Simulation summary

## CsK3Ag2As2 [Pm]
HSE06 results
B0: 20 GPa

## Cu2MgGeSe4 [I-4]
PBEsol results
B0: 64 GPa

## Pb3MgSeTe3 [Amm2]
PET-OMAD-S (machine-learned potential) results
B0: 36 GPa

## MoRh2Zn [P4/mmm]
vdW-DF2 results
B0: 161 GPa

## NaLi2As [R3m]
PBEsol results
B0: 23 GPa

## TaGeSe2 [P-6m2]
PBEsol results
B0: 73 GPa

## Ba2HfFeO6 [Fm-3m]
PET-OMat-S (machine-learned potential) results
B0: 115 GPa

## SrMgZrPt2 [I-4m2]
PET-OMat-S (machine-learned potential) results
B0: 85 GPa

## AlB2P2As [Imm2]
SevenNet-0 (machine-learned potential) results
B0: 105 GPa

## WMoRhPt [Pmmm]
PBEsol results
B0: 315 GPa

## CuAu-ordered CuInSe2
PBEsol results
B0: 64 GPa
measured: CuInSe2 (I-42d): bulk modulus = 72 GPa (X-ray diffraction in a diamond anvil cell)

## Y2Al2Se [R-3m]
PBEsol results
B0: 74 GPa

## Cs4TeSeS4 [Cm]
PBEsol results
B0: 15 GPa

## Sr6Bi3IBr2 [C2/m]
PBEsol results
B0: 23 GPa

## Hf4ZnC2S [P-6m2]
PBEsol results
B0: 151 GPa

## CuSnBi [F-43m]
PBEsol results
B0: 70 GPa

## Ti2Co2Cu [Immm]
PBEsol results
B0: 180 GPa

## ordered NaSe0.25S0.75 [P3m1]
PET-OMat-S (machine-learned potential) results
B0: 24 GPa

## BaMg5P4 [P-3m1]
SG4 results
B0: 60 GPa

## La2Au4ZnGaIn2 [C222]
MACE-MPA-0 (machine-learned potential) results
B0: 76 GPa

## Ba3MgO [Pm-3m]
r2SCAN results
B0: 29 GPa

## ZnScZr2 [P4mm]
PBEsol results
B0: 87 GPa

## YLu3C2F4 [Cm]
PBEsol results
B0: 30 GPa

## NaLi2P [Fm-3m]
PET-OMat-S (machine-learned potential) results
B0: 39 GPa

## ScSbSe [I4/mmm]
r2SCAN results
B0: 75 GPa

## Nb3W2Mo [P2/m]
PET-OMat-S (machine-learned potential) results
B0: 222 GPa

## LaCuOS [P4/nmm]
PBEsol results
B0: 94 GPa

## Mg6SnAl [P4/mmm]
PBEsol results
B0: 46 GPa

## Ca2RhCuGa [Imm2]
HISS results
B0: 59 GPa

## La2YNi2 [Cmmm]
PBEsol results
B0: 57 GPa

## Ba2SrZn3O6 [C2]
PBEsol results
B0: 94 GPa

## Ga2InB2P5 [Cm]
MACE-MPA-0 (machine-learned potential) results
B0: 81 GPa